DFT results

According to r2SCAN+rVV10, Ta5Ni2 in I4/mmm has a density of states within about 0.2 eV of the Fermi energy of 0.883 states/eV per atom.
At the PBEsol level, ZrTi2Ni3Si3 (zirconium titanium nickel silicide) in No. 156 shows a C33 of 292.9 GPa, a C44 of 92.54 GPa, a ν (Hill average) of 0.259, a polycrystalline longitudinal sound velocity of 7.220 km s⁻¹, a polycrystalline shear wave velocity of 4.115 km s⁻¹ and a Debye temperature derived from elastic moduli of 556.5 K.
According to MACE-MPA-0 (machine-learned potential), BSi2As in I-42d (+1.5% biaxial strain in the (001) plane) has an E(ε) − E(0) of 2.390 meV atom⁻¹ and a ⟨σ_∥⟩ (tension positive) of 1.544 GPa.
According to PBEsol, CsRbCaBr4 (cesium rubidium calcium bromide) in No. 107 has a ΔE_f of -2.0 eV atom⁻¹.
According to HSE06+BSE, BaSrScSbO6 in No. 216 has a real part of the complex refractive index at 589 nm with excitonic effects of 2.099.
According to r²SCAN, ordered ScTe0.5S0.5 in No. 194 ((0001) in-plane biaxial strain of -1.2%) has a (0001) out-of-plane strain of 0.928 %.
At the SevenNet-0 (machine-learned potential) level, ScAgSe2 (scandium silver selenide) in No. 156 shows a ΔE_f of -1.1 eV atom⁻¹.
At the r²SCAN level, the Ti-Pt-Cu compound TiPtCu2 in No. 123 (remark: without LO-TO splitting) shows an ω_max(Γ) of 240 cm-1.
At the PET-OMat-S (machine-learned potential) level, delafossite silver indium oxide (uniaxially strained by +2.4% along [1-100], zero transverse strain) (remark: without LO-TO splitting) shows an ω_max(Γ) of 547 cm-1. Experimentally, unstrained AgInO2 (3-layer polytype, R-3m) has a highest zone-centre phonon of 614 cm⁻¹ (powder, Raman).
At the HSE03 level, Al3GaPAsSb2 in No. 38 shows an electron band mass of 0.14 m_e.
According to rev-vdW-DF2, Cd4SnTe5 (cadmium tin telluride) in No. 139 has a density of states within about 0.2 eV of the Fermi energy of 0.345 states/eV per atom.
At the PBEsol level, TaTe4 in P4/mcc (+1.12% shear strain between [110] and [001]) (remark: without LO-TO splitting) shows an ω_max(Γ) of 182 cm-1.
At the PET-OMat-S (machine-learned potential) level, In3Ga2AlAs6 (indium gallium aluminum arsenide) in No. 25 shows a volume of 27 Å^3/atom.
According to PBEsol, the Ca-Hg-Ni compound CaHgNi4 in No. 216 has a C44 of 70.46 GPa, a max. atomic spin moment m_s of 0.055 μB, a ν (Hill average) of 0.298, a polycrystalline longitudinal sound velocity of 4.819 km s⁻¹, a polycrystalline shear wave velocity of 2.586 km s⁻¹ and a Debye temperature derived from elastic moduli of 358.0 K.
According to PBEsol, PbSi4C5 in No. 156 has a C44 of 105.9 GPa, a ν (Hill average) of 0.205, a polycrystalline longitudinal sound velocity of 8.286 km s⁻¹, a polycrystalline shear wave velocity of 5.045 km s⁻¹ and a Debye temperature derived from elastic moduli of 730.8 K.
At the WC level, hexagonal FeGe in P6/mmm (-2.4% uniaxial strain along [1-100]) shows a density of states within about 0.2 eV of the Fermi energy of 0.791 states/eV per atom, a spin polarization near the Fermi level of -48.76 % and a max. atomic spin moment m_s of 1.583 μB. Measurements on unstrained FeGe (P6/mmm) find an ordered moment of 1.7 μB (for Fe, roughly).
According to r²SCAN, ordered CdS0.25Se0.75 in No. 6 has a unit-cell edge length a of 6.999 Å, a lattice parameter b of 4.294 Å, a c lattice constant of 7.441 Å, a calculated density of 5.336 g/cm³, a ⟨d_NN⟩ of 2.601 Å and a β (conventional cell) of 90.02 deg.
At the PBEsol+D3(BJ) level, CsRb3Sr2Ca2As4 in No. 42 (remark: doubtful: it includes the strain energy of another functional's geometry) shows a ΔE_f of -0.8 eV atom⁻¹.
According to r²SCAN, BaCaGe4O10 in No. 1 has a calculated density of 5.402 g/cm³, a ⟨d_NN⟩ of 1.867 Å, a unit-cell edge length a of 5.583 Å, a lattice parameter b of 5.628 Å, a c lattice constant of 6.979 Å and an average bond length from Ca to its 8 closest atoms of 2.520 Å.
At the r²SCAN level, the Y-Ni-Cu compound YNi3Cu2 in No. 191 (remark: without LO-TO splitting) shows an ω_max(Γ) of 312 cm-1.
According to HISS, Mo2W5 in R-3m has a density of states within about 0.2 eV of the Fermi energy of 0.300 states/eV per atom.
According to r²SCAN, PbTiF6 (lead titanium fluoride) in No. 225 (uniaxially strained by +3% along [001], zero transverse strain) has a ⟨d_NN⟩ of 1.950 Å, a shortest F nearest-neighbour distance of 1.877 Å and a longest F–neighbour distance in the first coordination sphere of 1.883 Å.
According to r²SCAN, Ga6P4AsSb in No. 156 has a ΔE_f of -0.4 eV atom⁻¹.
According to r²SCAN, NbCuCo4 in F-43m has a volume of 12 Å^3/atom.